Simulation summary

Task: estimate the r2SCAN+D3(BJ)-ATM+SOC result for a sheet of SnTaS2Se2 [Pm] (1L nanosheet).
Answer: average DOS within approximately ±0.2 eV of the Fermi level 0.409 states/eV per atom

Task: estimate the SevenNet-l3i5 (machine-learned potential) result for a sheet of Pt2Se3S.
Answer: formation energy per atom -0.38 eV per atom

Task: estimate the SevenNet-l3i5 (machine-learned potential) result for the (110) surface of ZnTe [F-43m] (13.1 Å film).
Answer: γ_surf 0.22 J/m2
Experimentally, it has a surface energy of 0.56 J/m² ((110) face, fracture energy, fracture experiments).

Q: What does PBE give for the (0001) surface of FeCo2 [P-3m1] (18.5 Å film)?
A: The mean nearest-neighbour (NN) spacing is 2.497 Å, the vertical distance between the film's topmost and bottommost nuclei is 16.46 Å and the minimum nearest-neighbour distance is 2.479 Å.

Task: estimate the PBE result for ordered Hf0.25Ti0.75N [Cmmm].
Answer: average DOS within approximately ±0.4 eV of the Fermi level 0.410 states/eV per atom

Q: What does revPBE give for the (11-20) surface of ordered Ta0.5Nb0.5C [P-6m2] (d_slab = 7.4 Å)?
A: The work function is 3.93 eV.

Q: What does HSE06@PBE give for the (010) surface of PbMgS2 [Pmmn] (d_slab = 8.5 Å)?
A: The E_vac − E_VBM is 4.92 eV.

Task: estimate the HSE06 result for a (010) film of KO3Cl (slab thickness of about 11 Å).
Answer: EA 0.95 eV

Q: What does PBE+D3 give for the (100) surface of ordered Cs0.5Rb0.5O [Imm2] (d_slab = 6.3 Å)?
A: The EA is 1.33 eV.

Task: estimate the PBE result for a neutral sodium self-interstitial in AlNaSi [Cmme] (biaxially strained by -1% in the (110) plane, supercell of 24 atoms, pure-element chemical potentials).
Answer: formation enthalpy 1.21 eV

Q: What does HSEsol give for the (001) surface of rock-salt SrS [Fm-3m] (d_slab = 17.7 Å)?
A: The computed E_gap is 3.21 eV.
Experimentally, bulk SrS (Fm-3m) has a band gap of 4.32 eV (an indirect gap, at an unstated temperature).

Q: What does SevenNet-l3i5+D3(BJ) (machine-learned potential) give for the (0001) surface of alpha-quartz SiO2 [P3121] (9.1 Å film)?
A: The γ_surf is 2.41 J/m2.
As measured, SiO2 (quartz, P3121) has a mean surface energy of 0.78 J/m² (powder).

Task: estimate the PBEsol result for YGa2Sc2N5 [I-4m2].
Answer: average volume per atom 13.7 Å^3/atom

Q: What does GFN1-xTB (tight binding) give for ordered Ge0.25Si0.75 [R-3]?
A: The average DOS within approximately ±0.4 eV of the Fermi level is 0.223 states/eV per atom.

Task: estimate the PBEsol result for the (10-10) surface of PdSe [P63/mmc] (13.3 Å film).
Answer: work function 5.24 eV

Task: estimate the PBEsol result for the (100) surface of ordered Ni2Ge0.5Si0.5 [Pmn21] (d_slab = 5.6 Å).
Answer: computed E_gap 0.00 eV